Computed values

We ran HSE06 on Rb2LiTbCl6 (space group Fm-3m) (remark: 4f levels left out) and found that its computed energy gap is 6.41 eV.

We ran r²SCANh on Zr2N2S (space group P6_3/mmc) and found that its computed energy gap is 1.45 eV. As measured, Zr2N2S (P63/mmc) has an optical gap of 2.9 eV (film, nanostructure, 99 nm, ellipsometry).

We ran HSE06 on Y5AuSe4 (space group I4/m) and found that its computed energy gap is 0.00 eV.

When Ag2CdSnSeS3 (space group Cm) is calculated with r²SCAN+rVV10, the computed energy gap is 0.48 eV.